Calculated properties

We ran PBEsol on WRuN (R3m) and found that its density of states within about 0.2 eV of the Fermi level is 0.481 states/eV per atom, its mean Fermi velocity is 3.496 10⁵ m/s, its Drude plasma energy (mean over directions) is 3.908 eV, its Drude plasma energy (in the basal plane) is 4.326 eV, its Drude plasma energy (along c) is 2.898 eV and its resistivity times mean free path, ρλ (mean over directions) is 12.46 10⁻¹⁶ Ω m².
We ran r²SCAN on rock-salt YS (Fm-3m) (+0.8% biaxial strain in the (001) plane) and found that its density of states within about 0.2 eV of the Fermi level is 0.446 states/eV per atom, its mean Fermi velocity is 8.884 10⁵ m/s, its Drude plasma energy (mean over directions) is 6.810 eV, its Drude plasma energy (in the basal plane) is 6.769 eV, its Drude plasma energy (along c) is 6.893 eV and its resistivity times mean free path, ρλ (mean over directions) is 10.04 10⁻¹⁶ Ω m².
We ran PBE on Au2Na (Fd-3m) and found that its density of states within about 0.2 eV of the Fermi level is 0.245 states/eV per atom.
We ran r²SCAN on Nb (Im-3m) and found that its density of states within about 0.2 eV of the Fermi level is 1.443 states/eV per atom, its mean Fermi velocity is 5.862 10⁵ m/s, its Drude plasma energy (mean over directions) is 9.285 eV and its resistivity times mean free path, ρλ (mean over directions) is 3.958 10⁻¹⁶ Ω m². Experimentally, Nb (Im-3m) has a plasma energy of 7.21 eV (from infrared Drude fit, optical) and a product of resistivity and mean free path of 3.72 10⁻¹⁶ Ω m² (the material constant of Mayadas et al.).
When rock-salt TiN (Fm-3m) is calculated with WC, the density of states within about 0.2 eV of the Fermi level is 0.406 states/eV per atom and the mean Fermi velocity is 7.241 10⁵ m/s.
When face-centered cubic platinum is calculated with LDA, the density of states within about 0.2 eV of the Fermi level is 1.713 states/eV per atom, the mean Fermi velocity is 4.500 10⁵ m/s, the Drude plasma energy (mean over directions) is 9.152 eV and the resistivity times mean free path, ρλ (mean over directions) is 3.345 10⁻¹⁶ Ω m². As measured, Pt (Fm-3m) has a plasma energy of 5.15 eV (fcc, optical).
When alpha-Zr (P63/mmc) (at 6 GPa) is calculated with PBE, the density of states within about 0.2 eV of the Fermi level is 0.999 states/eV per atom, the mean Fermi velocity is 3.577 10⁵ m/s, the Drude plasma energy (mean over directions) is 4.508 eV, the Drude plasma energy (in the basal plane) is 4.274 eV, the Drude plasma energy (along c) is 4.944 eV and the resistivity times mean free path, ρλ (mean over directions) is 10.97 10⁻¹⁶ Ω m².
When B2 PdCu (Pm-3m) (+3% (110) biaxial strain) is calculated with PBEsol (remark: doubtful), the density of states within about 0.2 eV of the Fermi level is 0.671 states/eV per atom.
When CaAuAs (F-43m) is calculated with WC, the density of states within about 0.2 eV of the Fermi level is 0.061 states/eV per atom.
We ran vdW-DF-cx on HfNbTiN$_{3}$ (I4mm) and found that its density of states within about 0.2 eV of the Fermi level is 0.331 states/eV per atom.
When L10 PtZn (at 5 GPa) is calculated with PBEsol, the density of states within about 0.2 eV of the Fermi level is 0.212 states/eV per atom, the mean Fermi velocity is 11.55 10⁵ m/s, the shear modulus (Hill average) is 81.35 GPa, the Young's modulus (Hill average) is 218.3 GPa, the elastic constant C11 is 373.4 GPa and the elastic constant C12 is 132.0 GPa.
We ran r²SCAN on zirconium disilicide (Fddd) and found that its density of states within about 0.2 eV of the Fermi level is 0.308 states/eV per atom, its Drude plasma energy (mean over directions) is 5.558 eV and its resistivity times mean free path, ρλ (mean over directions) is 12.99 10⁻¹⁶ Ω m².
When InAg$_{2}$Sb (P-6m2) is calculated with PBEsol, the density of states within about 0.2 eV of the Fermi level is 0.349 states/eV per atom, the mean Fermi velocity is 9.369 10⁵ m/s, the Drude plasma energy (mean over directions) is 6.463 eV, the Drude plasma energy (in the basal plane) is 6.863 eV, the Drude plasma energy (along c) is 5.577 eV and the resistivity times mean free path, ρλ (mean over directions) is 12.48 10⁻¹⁶ Ω m².
When CsCl-type IrAl (at 2 GPa) is calculated with PBEsol (remark: doubtful), the density of states within about 0.2 eV of the Fermi level is 0.228 states/eV per atom.
When niobium monocarbide (P-6m2) (using the WC cell parameters) is calculated with PBEsol, the density of states within about 0.2 eV of the Fermi level is 0.670 states/eV per atom, the mean Fermi velocity is 4.374 10⁵ m/s, the Drude plasma energy (mean over directions) is 6.089 eV, the Drude plasma energy (in the basal plane) is 6.046 eV, the Drude plasma energy (along c) is 6.175 eV and the resistivity times mean free path, ρλ (mean over directions) is 6.555 10⁻¹⁶ Ω m².
We ran LDA on AgAl$_{4}$ (I4/m) (using the CuAl$_{4}$ cell parameters) and found that its density of states within about 0.2 eV of the Fermi level is 0.324 states/eV per atom.
When InTe (Fm-3m) is calculated with PBE+D3(BJ), the density of states within about 0.2 eV of the Fermi level is 0.464 states/eV per atom and the mean Fermi velocity is 9.983 10⁵ m/s.
When ZrN (P63/mmc) is calculated with PBE, the density of states within about 0.2 eV of the Fermi level is 0.275 states/eV per atom.
We ran PBEsol on ScPt2 (Fd-3m) and found that its density of states within about 0.2 eV of the Fermi level is 0.824 states/eV per atom, its shear modulus (Hill average) is 93.04 GPa, its Young's modulus (Hill average) is 242.0 GPa, its elastic constant C11 is 292.2 GPa, its elastic constant C12 is 157.2 GPa and its elastic constant C44 is 115.3 GPa.
When WTaCSi (P3m1) is calculated with r²SCAN, the density of states within about 0.2 eV of the Fermi level is 0.583 states/eV per atom, the mean Fermi velocity is 3.362 10⁵ m/s, the Drude plasma energy (mean over directions) is 4.049 eV, the Drude plasma energy (in the basal plane) is 3.963 eV, the Drude plasma energy (along c) is 4.215 eV and the resistivity times mean free path, ρλ (mean over directions) is 12.04 10⁻¹⁶ Ω m².
We ran PBEsol on ordered Ta$_{0.5}$Nb$_{0.5}$N (P4/mmm) and found that its density of states within about 0.2 eV of the Fermi level is 0.462 states/eV per atom, its Drude plasma energy (mean over directions) is 10.25 eV, its Drude plasma energy (in the basal plane) is 10.43 eV, its Drude plasma energy (along c) is 9.865 eV, its resistivity times mean free path, ρλ (mean over directions) is 4.774 10⁻¹⁶ Ω m² and its resistivity times mean free path, ρλ (in the basal plane) is 4.633 10⁻¹⁶ Ω m².
We ran r²SCAN on TaTiC2 (R3m) and found that its density of states within about 0.2 eV of the Fermi level is 0.322 states/eV per atom and its mean Fermi velocity is 5.242 10⁵ m/s.
We ran PBE on rock-salt cadmium selenide (remark: doubtful) and found that its density of states within about 0.2 eV of the Fermi level is 0.182 states/eV per atom.
When MoPt (Pmma) is calculated with PBE, the density of states within about 0.2 eV of the Fermi level is 0.758 states/eV per atom and the mean Fermi velocity is 3.652 10⁵ m/s.
We ran PBE on Ni$_{3}$CdP (Pm-3m) and found that its density of states within about 0.2 eV of the Fermi level is 0.444 states/eV per atom.
When fluorite-type AuIn$_{2}$ (+1% [001] uniaxial strain) is calculated with PBE, the density of states within about 0.2 eV of the Fermi level is 0.352 states/eV per atom, the mean Fermi velocity is 11.61 10⁵ m/s, the energy relative to the unstrained cell is 0.124 meV/atom and the uniaxial stress, positive in tension is 0.387 GPa.
When niobium monoxide (Pm-3m) (at 6 GPa) is calculated with LDA, the density of states within about 0.2 eV of the Fermi level is 0.355 states/eV per atom.
When TaNiSi (F-43m) is calculated with WC, the density of states within about 0.2 eV of the Fermi level is 0.734 states/eV per atom and the mean Fermi velocity is 3.848 10⁵ m/s.
We ran WC on TaVC (P3m1) and found that its density of states within about 0.2 eV of the Fermi level is 0.389 states/eV per atom and its mean Fermi velocity is 2.595 10⁵ m/s.
When fcc silver (at 15 GPa) is calculated with PBEsol, the density of states within about 0.2 eV of the Fermi level is 0.246 states/eV per atom, the mean Fermi velocity is 14.65 10⁵ m/s, the Drude plasma energy (mean over directions) is 9.590 eV and the resistivity times mean free path, ρλ (mean over directions) is 7.898 10⁻¹⁶ Ω m². Experimentally, Ag (Fm-3m) at ambient pressure has a plasma energy of 9.2 eV (Drude plasma energy).
When nickel carbide (P6$_{3}$22) is calculated with r²SCAN, the density of states within about 0.2 eV of the Fermi level is 0.612 states/eV per atom.
When L12 scandium trialuminide is calculated with AM05, the density of states within about 0.2 eV of the Fermi level is 0.327 states/eV per atom, the mean Fermi velocity is 7.198 10⁵ m/s, the Drude plasma energy (mean over directions) is 5.785 eV and the resistivity times mean free path, ρλ (mean over directions) is 12.98 10⁻¹⁶ Ω m².